How well do first-principles methods describe Li2AuSn (F-43m)?

### Lattice constant a
| source | value | notes |
|---|---|---|
| r2SCAN meta-GGA | 6.475 Å | calculated |
| DFT (PBEsol) | 6.437 Å | calculated |
| lab | 6.438 Å | diffraction |

### Volume
| source | value | notes |
|---|---|---|
| r2SCAN meta-GGA | 16.99 Å³/atom | calculated |
| optB88-vdW | 17.7 Å³/atom | calculated |
| PBE+D3(BJ) | 16.47 Å³/atom | calculated |
| PW91 | 17.53 Å³/atom | calculated |
| rev-vdW-DF2 | 17.57 Å³/atom | calculated |
| PBEsol+D3(BJ) | 15.87 Å³/atom | calculated |
| SevenNet-l3i5 (machine-learned potential) | 17.52 Å³/atom | calculated |
| DFT (PBEsol) | 16.67 Å³/atom | calculated |
| DFT (PBE) | 17.47 Å³/atom | calculated |
| PET-OMat-S (machine-learned potential) | 17.45 Å³/atom | calculated |
| PET-OMAD-S (machine-learned potential) | 16.63 Å³/atom | calculated |
| SCAN | 16.37 Å³/atom | calculated |
| LAK | 17.74 Å³/atom | calculated |
| DFT-LDA | 16.14 Å³/atom | calculated |
| lab | 16.68 Å³/atom | diffraction |